Calculated properties

## beta1-NiZn in P4/mmm
r2SCAN results
energy of formation: -0.25 eV/atom

## orthorhombic CaCr₂O₄ in Pnma
r2SCAN results
energy of formation: -2.73 eV/atom
observed: formation enthalpy = -1830 kJ/mol (298 K, thermochemical tables)

## Sr3CuMgP2F3 in P-3m1
r2SCAN results
energy of formation: -2.46 eV/atom

## monoclinic Cs₂SiSe₃ in C2/m
PBEsol results
energy of formation: -1.01 eV/atom

## tetragonal Ba₁₁Ir₄O₂₄ in I4₁/a
r2SCAN results
energy of formation: -2.17 eV/atom

## tetragonal Sr₃GeO₅ in P4/ncc
HSE06 results
energy of formation: -2.62 eV/atom

## orthorhombic Rh in Amm2
PBEsol results
energy of formation: 0.08 eV/atom

## hexagonal RbBaB₃O₆ in P6₃22
r2SCAN results
energy of formation: -2.70 eV/atom

## tetragonal YBi₂O₄Cl in P4/mmm
r²SCAN+rVV10 results
energy of formation: -2.31 eV/atom

## Cd8SnSi3O16 in C222
HSE06 results
energy of formation: -1.72 eV/atom

## trigonal SiC in P3̄m1
r2SCAN results
energy of formation: -0.22 eV/atom
observed: SiC (β, cubic, F-43m): formation enthalpy = -65.3 kJ/mol, or -0.338 eV/atom (298 K)

## hexagonal Sc₂InSe in P6₃/mmc
r2SCAN results
energy of formation: -1.13 eV/atom

## hexagonal Fe₆Si₂P in P6̄2m
r2SCAN results
energy of formation: -0.26 eV/atom

## trigonal Cu₂HfI₆ in P3̄
r²SCAN+rVV10 results
energy of formation: -0.60 eV/atom

## monoclinic NaGdCu₈Mg₂Si₄Te₄Se₁₂ in Pm
r2SCAN results
energy of formation: -0.58 eV/atom

## trigonal CuRu₂O₆ in P321
r2SCAN results
energy of formation: -0.98 eV/atom

## trigonal Pd₂Te₃Se in P3̄m1
r2SCAN results
energy of formation: -0.31 eV/atom

## CsTi3O6 in C2/m
PBEsol results
energy of formation: -2.94 eV/atom

## NaCuZnIn2Te5 in P212121
r2SCAN results
energy of formation: -0.53 eV/atom

## cubic Ta₂Nb₂WRe₃ in Pn3̄m
r2SCAN results
energy of formation: -0.35 eV/atom

## monoclinic W₁₄Os₃Ir₁₅ in P2₁/m
r2SCAN results
energy of formation: -0.26 eV/atom

## orthorhombic CoMnO₄ in Pmm2
r²SCAN+U+rVV10 results
energy of formation: -1.17 eV/atom

## rhombohedral Hf₄Ge₄H in R3m
r2SCAN results
energy of formation: -0.51 eV/atom

## Ba4Zn4Ge19 in R3
r2SCAN results
energy of formation: -0.32 eV/atom